[DFT-r2SCAN] rhombohedral perovskite lanthanum chromite: maximum site-projected spin moment = 2.743 Bohr magnetons [measured: LaCrO3 (Pnma): ordered moment 2.49 μB (powder, for Cr, neutron diffraction)]
[DFT-PBEsol] Hf7Ta (#229) (remark: doubtful: the cell and its end members may not have kept one structure): mixing energy relative to Ta and Hf in the Im-3m structure = 33.69 meV atom⁻¹
[DFT-r2SCAN] FeCo11 (#5), C_{Co} (site 4 of 4), 1 in every 33 substituted: mean density of states in a window of roughly ±0.4 eV centred on EF = 0.814 states/eV per atom, spin polarization near the Fermi level = -64.85 %, maximum site-projected spin moment = 2.892 Bohr magnetons
[PBEsol+DMFT] MnFe2PtPd2 (#2): max. long-lived d moment (PM state) = 3.878 Bohr magnetons, highest instantaneous on-site magnetic moment of the d electrons = 3.984 Bohr magnetons
[WC] MgZrSb (P4/nmm), (100) surface, 10.8 Å film: mean density of states in a window of roughly ±0.2 eV centred on EF = 0.511 states/eV per atom
[sX-LDA] Al2WO6 (#162): calculated lowest direct bandgap = 3.974 eV
[DFT-PBEsol] LaTi2Zn9 (C2/m), neutral Ti vacancy, 36-atom cell, from the pure elements: defect formation enthalpy ΔHf = 2.24 eV
[rev-vdW-DF2] ordered MnAsSe2.5S1.5 (#1): magnetic moment = 0.37 μ_B/atom
[r²SCAN+rVV10] NbVO5 (Pnma), In substituting for V, 1 in 4: substitution energy E_sub = 8.47 eV
[DFT-HSE06] Hf2Sb (#139), (001) facet, slab thickness = 4.7 Å: mean density of states in a window of roughly ±0.2 eV centred on EF = 0.789 states/eV per atom
[DFT (LDA)] CaSc4Zn5 (#123), (101) facet, slab thickness = 13.2 Å: mean density of states in a window of roughly ±0.2 eV centred on EF = 1.025 states/eV per atom
[DFT-PBEsol] LaHfNbN3 (#11), (100) facet, slab thickness = 16.7 Å: mean density of states in a window of roughly ±0.2 eV centred on EF = 0.385 states/eV per atom
[rVV10] ordered SnS0.75Se0.25Te (#156), V_{Sn}⁰ (site 1 of 4), 36 atoms per supercell, pure elements as reference: defect formation enthalpy ΔHf = 1.25 eV
[DFT-HSE06] Zr2Ta4C5Si (#6), V_{Ta}⁰ (6-fold site), 24 atoms per supercell, pure elements as reference (remark: doubtful: it includes the strain energy of another functional's geometry): defect formation enthalpy ΔHf = 5.41 eV
[r²SCAN+SOC] Sr2Pt2In (C2/c), (010) surface, 11.9 Å film: mean density of states in a window of roughly ±0.2 eV centred on EF = 0.428 states/eV per atom
[DFT-HSE06] HfZr2Zn3 (#123), (110) facet, slab thickness = 11.6 Å: work function Φ = 4.16 eV
[rVV10] molybdenite (molybdenum disulphide) (#194), Pd_{Mo}, 1 in every 18 substituted: substitution energy E_sub = 4.61 eV
[PET-MAD-S 1.6 (machine-learned potential)] SrPb2F6 (#71), (100) facet, slab thickness = 8.3 Å: surface energy = 0.41 J/m^2
[DFT-r2SCAN] NbRuCoAl (P4mm), neutral Al-on-Nb antisite (next to 1 Al, 8 Co and 5 Nb), 48-atom cell, from the pure elements (remark: not the ground state): defect formation enthalpy ΔHf = -0.77 eV
[DFT-r2SCAN] PtAu3, (110) film, about 8 Å thick ({100} on the underlying cubic axes), with Ag for the outermost Au: mean density of states in a window of roughly ±0.2 eV centred on EF = 0.375 states/eV per atom
[DFT-r2SCAN] ordered AgSn1.5Ge0.5Te3 (#2), Ge_{Te}⁰ (next to 2 Ag, 1 Ge and 3 Sn), 36-site supercell: mean density of states in a window of roughly ±0.4 eV centred on EF = 0.340 states/eV per atom
[DFT-HSE06] AuCuIn, (001) film, about 14 Å thick (on the ordered crystal's own axes), with Al for the outermost In (remark: doubtful): mean density of states in a window of roughly ±0.2 eV centred on EF = 0.272 states/eV per atom
[optB88-vdW] Hf5In (#123), Sc_{Hf} (site 3 of 3), 1 in every 20 substituted: mean density of states in a window of roughly ±0.4 eV centred on EF = 1.089 states/eV per atom
[PBEsol+DMFT] Co3Ge2 (#166), (10-11) facet, slab thickness = 4.2 Å: max. long-lived d moment (PM state) = 0.944 Bohr magnetons, highest instantaneous on-site magnetic moment of the d electrons = 1.618 Bohr magnetons, mass enhancement m*/m = 2.285
[r²SCAN+D3(BJ)] Pd3Te3Se (#8): average distance between Te and its 3 nearest neighbours = 2.644 Å, average distance between Se and its 3 nearest neighbours = 2.535 Å
[DFT-PBEsol] Ag3BrI2 (Imm2), (010) surface, 6.7 Å film: EA = 3.68 eV
[BEEF-vdW] Ba3SrNb2O9 (#164): calculated widest gap in the density of states around EF = 3.062 eV, calculated energy separation between the highest filled and lowest empty states = 3.062 eV
[DFT-r2SCAN] ScZnIn (#189), (10-10) facet, slab thickness = 6.6 Å: surface energy = 1.25 J/m^2
[PET-OMAD-S (machine-learned potential)] Mg3RhCu2 (P-3m1) (remark: without LO-TO splitting): highest phonon wavenumber at q = 0 (without LO–TO splitting) = 296 cm-1
[PET-OMat-S (machine-learned potential)] Y2MnNi4P3 (#115), V_{Ni}⁰ (site 2 of 3), 40 atoms per supercell, pure elements as reference: defect formation enthalpy ΔHf = 1.25 eV
[DFT-HSE06] Ag4CdGe2S7 (#9), Pd_{Ag} (site 4 of 4), 1 in every 8 substituted (remark: doubtful: it includes the strain energy of another functional's geometry): substitution energy E_sub = 0.48 eV
[DFT-HSE06] Nb2CuC MAX phase, V_{Cu}⁰, 32 atoms per supercell, pure elements as reference (remark: doubtful: it includes the strain energy of another functional's geometry): defect formation enthalpy ΔHf = 1.34 eV